Calculated properties

ordered In0.5Ga0.25Al0.25P (R3m), -1.6% biaxial strain in the (0001) plane / r²SCAN / cell volume per atom 22.4 Å³/atom
PoBiBr (P3m1), +2% uniaxial strain along [11-20] / PET-MAD-S 1.6+D3(BJ) (machine-learned potential) / cell volume per atom 35.4 Å³/atom
Mg2ZnAs2 (magnesium zinc arsenide) (Ibam) / r²SCAN / cell volume per atom 19.7 Å³/atom
Zr-Fe-Ni-Bi compound Zr4FeNiBi2 (Pm) / N12 / cell volume per atom 20.3 Å³/atom
Ag3Pd3InSb (silver palladium indium antimonide) (Imm2), -1.2% biaxial strain in the (010) plane / GGA-PBEsol / cell volume per atom 16.8 Å³/atom
Sr-Au-Al-Pb compound Sr2Au3AlPb4 (P-4m2) / GGA-PBEsol / cell volume per atom 26.6 Å³/atom
Pt (R-3m), -2% biaxial strain in the (0001) plane / HSE / cell volume per atom 14.9 Å³/atom; vs expt.: unstrained Pt (Fm-3m): volume 15.08 Å³/atom (diffraction)
ordered Cs0.5Rb0.5VN2 (F-43m), -1.2% biaxial strain in the (001) plane / r²SCAN / cell volume per atom 17.6 Å³/atom
Li-Zr-Co-Pb compound LiZrCoPb (F-43m) / PET-OMat-S (machine-learned potential) / cell volume per atom 16.4 Å³/atom
UNCl (P4/nmm) / vdW-DF2 / cell volume per atom 19.7 Å³/atom; vs expt.: volume 17.97 Å³/atom (diffraction)
Ca2NbO3 (calcium niobium oxide) (C2/m) / PET-OMat-S (machine-learned potential) / cell volume per atom 12.7 Å³/atom
Ti3NbSi2 (titanium niobium silicide) (Fmm2) / GGA-PBEsol / cell volume per atom 15.3 Å³/atom
Zr3Co2NiSi3 (P3m1) / GGA-PBEsol / cell volume per atom 16.2 Å³/atom
LaCuSe3 (lanthanum copper selenide) (R-3c) / LDA / cell volume per atom 21.0 Å³/atom
Fe2Co7Pt3 (Cm) / SevenNet-0 (machine-learned potential) / cell volume per atom 12.3 Å³/atom
Nb (Im-3m), -0.8% biaxial strain in the (110) plane / MACE-MPA-0 (machine-learned potential) / cell volume per atom 18.2 Å³/atom; vs expt.: unstrained Nb (Im-3m): volume 18.07 Å³/atom (diffraction)
Y-Ag-Pb compound YAgPb (P63/mmc) / HSE12s+SOC / cell volume per atom 24.8 Å³/atom
W2MoS5Te (P3m1) / GFN1-xTB (tight binding) (remark: doubtful: it relaxed to a cell whose proportions differ from the given one's by over 8%) / cell volume per atom 17.4 Å³/atom
Ag-In-Sn compound Ag8InSn2 (C2/m) / HSE03 / cell volume per atom 19.4 Å³/atom
Co-Ni compound CoNi4 (I4/mmm) / r2SCAN+rVV10 / cell volume per atom 10.4 Å³/atom
Eu2PBr (R-3m), +1% uniaxial strain along [11-20] / SevenNet-0 (machine-learned potential) / cell volume per atom 29.7 Å³/atom; vs expt.: unstrained Eu2PBr (R-3m): volume 30.39 Å³/atom (diffraction)
NiPbCl6 (R-3) / HSE / cell volume per atom 24.9 Å³/atom
ordered Na0.25Li0.75O (P1), Cm order / GGA-PBEsol (remark: doubtful: the cells may differ in a second way, such as a distortion that only some of them made, so their differences needn't come from the stated change) / cell volume per atom 10.2 Å³/atom
HgCd5SSe5 (P3m1) / Stillinger-Weber (force field) / cell volume per atom 27.2 Å³/atom
Ti-Mo-Al-Ni compound Ti2Mo8AlNi (P-1), at 9 GPa / EAM (force field) / cell volume per atom 15.0 Å³/atom
ordered Zr0.5Hf0.5O2 (R-3m) / SevenNet-l3i5 (machine-learned potential) / cell volume per atom 11.1 Å³/atom
Ruddlesden-Popper TiSr2O4 (I4/mmm), +1.5% uniaxial strain along [110] / PET-OMat-S (machine-learned potential) / cell volume per atom 14.1 Å³/atom; vs expt.: unstrained TiSr2O4 (I4/mmm): volume 13.58 Å³/atom (diffraction)
ScTi5N6 (scandium titanium nitride) (C2/m), at 4 GPa / r²SCAN / cell volume per atom 9.7 Å³/atom
WTaS2Se2 (P-3m1) / HSE06+D3(BJ) / cell volume per atom 18.6 Å³/atom
cubic antiperovskite Sr3SiO (Pm-3m) / SCAN / cell volume per atom 25.5 Å³/atom; vs expt.: Sr3SiO (Pnma): volume 25.54 Å³/atom (diffraction)
FeSbTe (P21/c), +2.25% uniaxial strain along [100] / PET-OMAD-S (machine-learned potential) / cell volume per atom 20.1 Å³/atom
β1-AlCu3, +0.75% biaxial strain in the (110) plane / EAM (force field) / cell volume per atom 11.3 Å³/atom